Calculated properties

[r2SCAN+rVV10] zabuyelite (dilithium carbonate): unit cell dimension a = 8.325 Å, b-axis lattice constant = 4.963 Å, unit cell dimension c = 6.045 Å, angle β between lattice vectors a and c = 114.62 degrees; vs experiment: a = 8.345, b = 4.975, c = 6.16 Å (4 K, neutron powder diffraction, on the paper's own axes)
[DFT-HSE06] wurtzite magnesium telluride: theoretical E_g (direct) = 3.29 eV; vs experiment: band gap = 3.49 eV (β, wurtzite, direct)
[MS2] chalcopyrite silver gallium ditelluride: unit cell dimension a = 6.290 Å, unit cell dimension c = 12.090 Å; vs experiment: a = 6.288, c = 11.949 Å (chalcopyrite)
[G0W0 from r2SCAN, plus r2SCAN's shift by spin-orbit coupling] SbSBr [Pnma], on the r2SCAN+rVV10 structure: theoretical band gap = 2.56 eV; vs experiment: optical gap = 2.2 eV (approximate, light absorption)
[DFT (LDA)] delta-molybdenum mononitride [P6_3mc]: formation energy from the elements = -0.81 eV per atom; vs experiment: MoN (phase not stated): formation enthalpy = -70 kJ/mol, or -0.363 eV/atom
[DFT-r2SCAN] AgAsSe2 [R-3m]: formation energy from the elements = -0.08 eV per atom; vs experiment: AgAsSe2 (phase not stated): formation enthalpy = -54.4 kJ/mol (298 K, EMF)
[BLYP] strontianite (strontium carbonate): V/N = 13.9 Å³/atom; vs experiment: volume = 12.84 Å³/atom (diffraction)
[OFR2] tellurantimony (antimony tritelluride): theoretical band gap = 0.34 eV; vs experiment: band gap = 0.3 eV (rhombohedral)
[DFT (LDA)] Co2B (dicobalt boride) [I4/mcm]: V/N = 8.1 Å³/atom; vs experiment: volume = 8.85 Å³/atom (diffraction)
[r2SCAN+D3] BaTm2CuO5 [Pnma] (remark: 4f moments left out): Cu spin magnetic moment m_s = 0.63 μ_B
[revPBE+D3] Ba6SbB3S12 [P2_1/c]: unit cell dimension a = 12.829 Å, b-axis lattice constant = 20.945 Å, unit cell dimension c = 8.267 Å, angle β between lattice vectors a and c = 101.36 degrees
[DFT-PBEsol] phenacite-type dilithium molybdate: clamped-ion dielectric permittivity ε(∞) = 2.90